Calculations on Ruddlesden–Popper Sr3V2O7 (space group I4/mmm) with r²SCAN yield a lattice constant a of 3.813 Å, a lattice constant c of 20.25 Å, a density of 5.378 g/cm³, a mean distance to the nearest neighbour of 2.082 Å and a mean distance from Sr to its 9 nearest neighbours of 2.666 Å. In the lab, it shows a = 3.839, c = 20.262 Å (single crystal, single-crystal diffraction).
With r²SCAN, we obtain for Ta substituting for Nb (next to 4 C and 2 N) in Ti3NbC2N2 (space group Pm) (1 in 4) a lattice constant a of 6.120 Å, a lattice constant b of 4.325 Å, a lattice constant c of 6.844 Å, a mean distance from the doped site to its 6 nearest neighbours of 2.164 Å and a change in volume per atom of -0.061 %.
Calculations on SrIrZn2 (space group P63/mmc) with r²SCAN yield a lattice constant a of 4.305 Å, a lattice constant c of 10.73 Å, a density of 7.916 g/cm³, a mean distance to the nearest neighbour of 2.697 Å and a shortest distance between two atoms of 2.535 Å.
Calculations on Au_Cu (next to 6 Ag, 2 Cu and 4 Sn) in Ag2CuSn (space group Pm) (Au doping level: 25%) with r²SCAN yield a lattice constant a of 5.911 Å, a lattice constant b of 4.643 Å, a lattice constant c of 10.35 Å, a mean distance from the doped site to its 12 nearest neighbours of 2.931 Å and a change in volume per atom of 2.399 %.